Ba2SnS4 (Pna21): theory against experiment

### Volume
| source | value | notes |
|---|---|---|
| r²SCAN+rVV10 | 29.7 Å³/atom | calculated |
| experiment | 29.54 Å³/atom | diffraction |

### Density
| source | value | notes |
|---|---|---|
| r²SCAN+rVV10 | 4.17 g/cm³ | calculated |
| experiment | 4.18 g/cm³ | orthorhombic, X-ray diffraction |